DFT results

A Sn atom occupying a Mg lattice site (Sn_Mg) (8-fold site) in Mg₅Zn₃ (P6₃/mcm) (1 out of 20) was studied in r2SCAN+SOC, where its density of states within about 0.4 eV of the Fermi level equals 0.333 states/eV per atom.

Within PBEsol, a Sb atom occupying a Ge lattice site (Sb_Ge) in Fe₂AlGe (Fm3̄m) (1 out of 8) is found to have a density of states within about 0.4 eV of the Fermi level of 0.838 states/eV per atom and a largest spin moment on one atom of 0.000 μB.

Within r²SCAN, YScAl₄ (F4̄3m) is found to have a density of states within about 0.4 eV of the Fermi level of 0.510 states/eV per atom.

The (11-20) surface of Mg2Y3In (P-3m1) (10.6 Å film) was studied in r2SCAN+SOC, where its density of states within about 0.2 eV of the Fermi level equals 1.077 states/eV per atom.

Within HISS, HfZr₂Cu(110) surface (P4/mmm) (d_slab = 11.1 Å) is found to have a density of states within about 0.2 eV of the Fermi level of 0.896 states/eV per atom.

Within optPBE-vdW, NaCl-type PuSb is found to have a formation energy of -0.77 eV/atom. In the lab, it shows a formation enthalpy of -150 kJ/mol, or -0.77732 eV/atom (298 K).

A neutral vacancy on the Si sublattice (V_Si) (12-fold site) in Mn₆B₂Si (Immm) (36-atom host supercell, chemical potentials taken from the elemental phases) was studied in PBEsol (remark: doubtful: the cells may be in different spin or electronic states, so their differences needn't come from the stated change), where its formation energy equals 3.34 eV.

Al substituting for In (next to 4 N) in In4N3As (Cm) (1 in 16) was studied in r²SCAN, where its lattice constant a equals 13.68 Å, its lattice constant b equals 3.677 Å, its lattice constant c equals 6.417 Å, its mean distance from the doped site to its 4 nearest neighbours equals 2.038 Å and its change in volume per atom equals -2.259 %.

Within LDA, YSc₃Te₈ (C2) (remark: doubtful: it includes the strain energy of another functional's geometry) is found to have an energy of mixing from ScTe2 and YTe2 in the Immm structure of 9.632 meV/atom.

A Mo atom occupying a vanadium lattice site (Mo_V) in Nb₂VRh (P4₂/mmc) (1 out of 8) was studied in PBEsol, where its density of states within about 0.4 eV of the Fermi level equals 1.035 states/eV per atom.

Within r²SCAN, a film, in (010) orientation, of Ca₂AlSi (slab thickness of about 11 Å, indexed in the ordered cell, Ca atoms nearest the surface replaced with Sr) is found to have a density of states within about 0.2 eV of the Fermi level of 0.420 states/eV per atom.

Within HISS+SOC, a film, in (100) orientation, of NbNiAs (around 9 angstroms thick, outermost arsenic swapped out for germanium) is found to have a density of states within about 0.2 eV of the Fermi level of 0.333 states/eV per atom.

Within r2SCAN+rVV10, a Sn atom occupying an Al lattice site (Sn_Al) (site 2 of 5) in In₂Al₅As₇ (Cm) (1 out of 15) is found to have a theoretical widest gap near the Fermi level of 1.437 eV and a theoretical gap between filled and empty levels of 0.000 eV.

Rh₂InSn (I4/mmm) was studied in MACE-MPA-0 (machine-learned potential) (remark: doubtful: it relaxed to a cell whose proportions differ from the given one's by over 8%), where its lowest optical phonon at the zone centre (negative if imaginary) equals 109.5 cm⁻¹.

Ir₂CoZn(110) surface (P4mm) (d_slab = 7.6 Å) was studied in LDA, where its net magnetic moment equals 0.37 μB/atom.

Within PBEsol+DMFT, Hf₃TiBr₁₀I₂ (Cm) is found to have a theoretical band gap of 0.27 eV.

Within SG4, Au₂Sn₃(0001) surface (P6₃/mmc) (d_slab = 19.7 Å) is found to have a surface energy of 0.65 J/m2.

A neutral vacancy on the vanadium sublattice (v_V) in Mg₃VRh₄ (P4/mmm) (32-atom host supercell, chemical potentials taken from the elemental phases) was studied in r2SCAN+D3(BJ)-ATM (remark: doubtful: it includes the strain energy of another functional's geometry), where its formation energy equals 2.33 eV.

Hf3ZrCr2Mn6 (R3m) was studied in PBEsol, where its density of states within about 0.4 eV of the Fermi level equals 1.030 states/eV per atom, its spin polarisation near the Fermi level equals 20.06 %, its largest spin moment on one atom equals 0.893 μB and its energy of mixing from Zr2CrMn3 and Hf2CrMn3 in the R-3m structure equals 0.530 meV/atom.

NaCl-type PuBi was studied in r²SCAN (remark: not the ground state), where its density of states within about 0.4 eV of the Fermi level equals 1.918 states/eV per atom, its spin polarisation near the Fermi level equals 88.25 % and its largest spin moment on one atom equals 5.073 μB. Measurements on it find an ordered moment of 0.5 μB (for Pu).

Within PET-OMat-S (machine-learned potential), a neutral vacancy on the Te sublattice (V_Te) (next to 4 Zn) in MgZn₂Se₂Te (P3m1) (48-atom host supercell, chemical potentials taken from the elemental phases) is found to have a formation energy of 2.68 eV.

Rb2InBiBr6 (R3) was studied in HLE16, where its mean electron effective mass equals 0.66 m_e.

Sr₂Bi₃ (C2/m) was studied in HSEsol, where its density of states within about 0.4 eV of the Fermi level equals 0.337 states/eV per atom.

Within r²SCAN, CaScTiPt2 (I-4m2) is found to have a lattice constant a of 4.408 Å and a lattice constant c of 10.91 Å.